[r2SCAN] tetragonal Fe1 In1 Mn2 (space group P4/mmm) (remark: doubtful: it relaxed to a cell whose proportions differ from the given one's by over 8%): density of states within about 0.2 eV of the Fermi energy = 0.633 states/eV per atom, mean Fermi velocity ⟨vF⟩ = 4.374 10⁵ m/s, spin polarisation in the vicinity of the Fermi level = -39.96 %, Voigt–Reuss–Hill shear modulus = 52.83 GPa, Young's modulus (Voigt–Reuss–Hill average) = 129.6 GPa, stiffness matrix element C11 = 119.2 GPa
[HSE06] tetragonal In1 Ir1 Rh1 Ta1 (space group I-4m2): density of states within about 0.2 eV of the Fermi energy = 0.083 states/eV per atom
[LAK] tetragonal Ge1 Si1 Ta2 Ti2 (space group P4mm): density of states within about 0.2 eV of the Fermi energy = 0.548 states/eV per atom
[r²SCAN+SOC] orthorhombic Au2 Ga1 Y2 (space group Cmmm): density of states within about 0.2 eV of the Fermi energy = 0.471 states/eV per atom
[WC] rhombohedral Ge2 Pb5 Sn1 (space group R3m): density of states within about 0.2 eV of the Fermi energy = 0.242 states/eV per atom
[LDA] tetragonal Ba1 Mg1 O1 Sr2 (space group P4/mmm): density of states within about 0.2 eV of the Fermi energy = 0.614 states/eV per atom
[r2SCAN] Y3AsTe2 (space group P-3m1), +0.75% biaxial strain in the (0001) plane: density of states within about 0.2 eV of the Fermi energy = 0.444 states/eV per atom, strain energy per atom = 1.033 meV per atom, mean in-plane stress σ∥ (positive = tensile) = 0.754 GPa
[PBEsol] trigonal Si7 Sn1 (space group P3m1), under biaxial strain of +1.2% in the (0001) plane: density of states within about 0.2 eV of the Fermi energy = 0.101 states/eV per atom, strain energy per atom = 3.611 meV per atom, mean in-plane stress σ∥ (positive = tensile) = 2.220 GPa
[MS-PBEl] hexagonal Ge2 Pd6 S1 (space group P-62m): density of states within about 0.2 eV of the Fermi energy = 0.365 states/eV per atom
[LAK] orthorhombic Ge1 Mo1 Si1 (space group F222), cell parameters taken from TiGeSi: density of states within about 0.2 eV of the Fermi energy = 0.131 states/eV per atom
[PBEsol+SOC] cubic Al1 Co2 Fe1 (space group Fm-3m), -3.6% [001] uniaxial strain: density of states within about 0.2 eV of the Fermi energy = 0.333 states/eV per atom, largest local magnetic moment (spin contribution) = 2.688 μ_B, maximum magnitude of the site-projected orbital moment = 0.051 μ_B [experiment: CoFe0.5Al0.5 (Pm-3m): ordered moment = 2.68 μB (film, 10 nm, for Fe, 300 K, XMCD sum rules)]
[TPSS] orthorhombic Nb1 Ru3 (space group Pmm2): density of states within about 0.2 eV of the Fermi energy = 1.030 states/eV per atom, mean Fermi velocity ⟨vF⟩ = 3.675 10⁵ m/s
[WC] tetragonal Mo2 Pd1 Ti3 (space group P4/mmm): density of states within about 0.2 eV of the Fermi energy = 1.045 states/eV per atom
[BEEF-vdW] cubic Au1 Cu4 In1 (space group F-43m): density of states within about 0.2 eV of the Fermi energy = 0.340 states/eV per atom
[HSE06] Ti3B4 (space group Immm): density of states within about 0.2 eV of the Fermi energy = 0.224 states/eV per atom
[HSE06] trigonal Al2 Cu1 Pt3 (space group P3m1): density of states within about 0.2 eV of the Fermi energy = 0.346 states/eV per atom, Voigt–Reuss–Hill shear modulus = 48.28 GPa, Young's modulus (Voigt–Reuss–Hill average) = 132.2 GPa, stiffness matrix element C11 = 236.2 GPa, stiffness matrix element C12 = 131.0 GPa, stiffness matrix element C13 = 122.1 GPa